{"formula": "CF3I", "sg": "Cmce", "xc": "HSE06+D3(BJ)", "calculated smallest valence-to-conduction band gap at the same k-point [eV]": 4.852, "hole effective mass (harmonic mean over directions) [m₀]": 1.891}
{"formula": "AgCu2Cl4", "sg": "P-42m", "case": "at 2 GPa", "xc": "r2SCAN-L", "remark": "doubtful: the average over energy may be far from the value at the Fermi level itself, and can even change the other way", "DOS near EF (about ±0.2 eV) [states/eV per atom]": 1.069}
{"formula": "tetragonal LaPd2GeSb", "sg": "P4/nmm, No. 129", "xc": "SCAN", "remark": "doubtful: it includes the strain energy of another functional's geometry", "formation energy from the elements [eV atom⁻¹]": -1.04}
{"formula": "Sr4CaS5", "sg": "I4/mmm", "xc": "r²SCAN", "length of lattice vector a [angstrom]": 4.236, "lattice parameter c [angstrom]": 29.89, "ρ_calc [g/cm³]": 3.410, "mean nearest-neighbour distance [angstrom]": 2.948}
{"formula": "MgVF6", "sg": "C2/m", "case": "C2/m order with 56% unlike pairs", "xc": "GGA-PBEsol", "formation energy from the elements [eV atom⁻¹]": -3.03}
{"formula": "ZrCo2Al", "sg": "Fm-3m", "xc": "EAM (force field)", "atomic volume [Å³ per atom]": 14.9}
{"formula": "Ag3TlHfS4", "sg": "P-43m", "xc": "GGA-PBEsol", "calculated bandgap [eV]": 1.93}
{"formula": "Co2PtNi2Al5", "sg": "P4mm", "xc": "r²SCAN", "atomic volume [Å³ per atom]": 12.1}
{"formula": "wurtzite MgSe", "sg": "P63mc", "case": "-0.75% uniaxial strain along [1-100]", "xc": "GGA-PBEsol", "minimum optical phonon frequency ω_min at the Γ point (imaginary modes negative) [cm-1]": 52.86, "ε∞ (isotropic average)": 4.725, "n∞ (orientational average)": 2.174, "experiment": "unstrained MgSe (phase not stated): refractive index = 2.42 (at 589 nm); unstrained MgSe (rock-salt, Fm-3m): electronic permittivity = 5.95"}
{"formula": "tetragonal LaNb2Si2C", "sg": "P4/mmm, No. 123", "xc": "MACE-MPA-0 (machine-learned potential)", "B0 [GPa]": 150}
{"formula": "Rb3K3Cd6AsP5", "sg": "P31m", "xc": "HSE", "formation energy from the elements [eV atom⁻¹]": -0.40}
{"formula": "tetragonal MnPt4Fe5", "sg": "P4/m, No. 83", "xc": "optB88-vdW", "net magnetic moment μ [μB/atom]": 1.83}
{"formula": "HfZrTi2O8", "sg": "P-42m", "xc": "WC", "formation energy from the elements [eV atom⁻¹]": -3.21}
{"formula": "1T-VSe2", "sg": "P-3m1", "case": "at 0.5 GPa", "xc": "HSE06+D3(BJ)", "atomic volume [Å³ per atom]": 18.8}
{"formula": "orthorhombic CoPd3", "sg": "Pmmn, No. 59", "case": "parallel (FM) spin order", "xc": "r2SCAN-L", "calculated bandgap [eV]": 0.00}
{"formula": "tetragonal YAg2Ga2", "sg": "I4/mmm, No. 139", "case": "pressurized to 5 GPa", "xc": "r²SCAN", "length of lattice vector a [angstrom]": 4.189, "lattice parameter c [angstrom]": 10.61, "ρ_calc [g/cm³]": 7.926, "mean nearest-neighbour distance [angstrom]": 2.601, "smallest first-neighbour distance of silver [angstrom]": 2.563, "largest Ag–ligand distance in the first coordination shell [angstrom]": 2.563}
{"formula": "orthorhombic CrPd3Rh5", "sg": "Imm2, No. 44", "xc": "SevenNet-l3i5 (machine-learned potential)", "minimum optical phonon frequency ω_min at the Γ point (imaginary modes negative) [cm-1]": 82.81}
{"formula": "monoclinic Mg2CdI6", "sg": "C2/m, No. 12", "case": "pressurized to 2 GPa", "xc": "HSE06+D3", "calculated bandgap [eV]": 3.28}
{"formula": "orthorhombic Sr4SeTe3", "sg": "Cmmm, No. 65", "xc": "r²SCAN", "remark": "doubtful", "average electron effective mass [m₀]": 0.36}
{"formula": "tetragonal Sr2Cu2HgO2Se2", "sg": "I4/mmm, No. 139", "xc": "LDA", "DOS near EF (about ±0.2 eV) [states/eV per atom]": 0.049}
{"formula": "orthorhombic WTi3O8", "sg": "Immm, No. 71", "case": "biaxially strained by +2.4% in the (001) plane", "xc": "r²SCAN", "spin polarisation in the vicinity of the Fermi level [%]": 65.72, "maximum site-projected spin moment [μ_B]": 1.031, "ΔE vs. the undeformed cell [meV/atom]": 20.18, "mean in-plane stress σ∥ (positive = tensile) [GPa]": 12.19}
{"formula": "hexagonal SrNiPdSn", "sg": "P-6m2, No. 187", "xc": "BEEF-vdW", "remark": "doubtful: it includes the strain energy of another functional's geometry", "formation energy from the elements [eV atom⁻¹]": -0.48}
{"formula": "tetragonal SnGe4SiN8", "sg": "I-4, No. 82", "xc": "r²SCAN", "B0 [GPa]": 201}
{"formula": "tetragonal MnCu4Al5", "sg": "P4/mmm, No. 123", "xc": "PBEsol+DMFT", "long-time d-shell moment in the paramagnet (maximum over sites) [μ_B]": 1.068, "largest instantaneous d-shell magnetic moment [μ_B]": 2.085, "quasiparticle mass enhancement": 1.997}
{"formula": "rhombohedral BiAlO3", "sg": "R3c, No. 161", "case": "biaxially strained by +0.5% in the (11-20) plane", "xc": "DD-r2SCANH", "calculated bandgap [eV]": 4.76}
{"formula": "tetragonal LiSbO2", "sg": "P4/nmm, No. 129", "xc": "r²SCAN", "atomic volume [Å³ per atom]": 13.2}
{"formula": "ScHf2Fe9", "sg": "R-3m", "xc": "r²SCAN", "DOS near EF (about ±0.4 eV) [states/eV per atom]": 0.552, "spin polarisation in the vicinity of the Fermi level [%]": -7.63, "maximum site-projected spin moment [μ_B]": 2.473}
{"formula": "rhombohedral CaAu4P2", "sg": "R-3m, No. 166", "xc": "vdW-DF3-opt2", "formation energy from the elements [eV atom⁻¹]": -0.26}
{"formula": "Fe6PtPd", "sg": "C2/m", "case": "C2/m order", "xc": "MACE-MPA-0 (machine-learned potential)", "remark": "doubtful: the cells may differ in a second way, such as a distortion that only some of them made, so their differences needn't come from the stated change", "energy relative to the P4/mmm ordering [meV/atom]": -0.863}
{"formula": "orthorhombic MgIrRuCoC", "sg": "Pmmm, No. 47", "xc": "PBEsol+SOC", "DOS near EF (about ±0.2 eV) [states/eV per atom]": 0.712}
{"formula": "rhombohedral InF3", "sg": "R-3c, No. 167", "case": "biaxially strained by +1.5% in the (0001) plane", "xc": "GGA-PBEsol", "atomic volume [Å³ per atom]": 15.3, "experiment": "unstrained InF3 (R-3c): volume = 15.19 Å³/atom (diffraction)"}
{"formula": "LaCoPtSi2", "sg": "P4/nmm", "case": "spins alternating (100) planes", "xc": "GGA-PBEsol", "ρ_calc [g/cm³]": 8.890, "mean nearest-neighbour distance [angstrom]": 2.539}